2H-GaAs, in the AlAs lattice | PBE+D3(BJ) | theoretical band gap 0.5 eV; vs expt.: unstrained GaAs (F-43m): band gap 1.43 eV (bulk)
Pb₂Ni₂Te₅ (P-3m1) | r2SCAN+rVV10 | theoretical band gap 0.0 eV
InGa₂P₃ (P3m1), -1% [0001] uniaxial strain | PW91 | theoretical band gap 1.0 eV
LaBiAl2O6 (R32) | HSE06@PBE | theoretical band gap 4.0 eV
ordered Mg₀.₅Zn₀.₅S₀.₅Se₀.₅ (Pmm2) | HSE06@PBE | theoretical band gap 3.0 eV
YNbO₄ (P2₁) | GW (G0W0 from PBE) | theoretical band gap 4.1 eV; vs expt.: YNbO4 (monoclinic fergusonite, C2/c): band gap 4.56 eV (powder, 300 K, diffuse reflectance)
ordered In₀.₂Ga₀.₄Al₀.₄As (Imm2) | LDA | theoretical band gap 0.2 eV
ordered Ge₀.₁₂₅Si₀.₈₇₅ (R3m), under biaxial strain of -3% in the (0001) plane | PBEsol (remark: doubtful: the gap is so narrow that the bands may be crossed or inverted) | theoretical band gap 0.1 eV